DFT results

Calculations on AgLaOS (P4/nmm, #129) with r2SCAN yield a volume of 18.8 Å³/atom. Experimentally, it has a volume of 18.53 Å³/atom (diffraction). Calculations on Cu<sub>3</sub>POSe<sub>3</sub> (Cm, #8) with r2SCAN yield a density of 5.22 g/cm³, an energy above competing phases of 122 meV/atom and a cohesive energy of 3.60 eV/atom.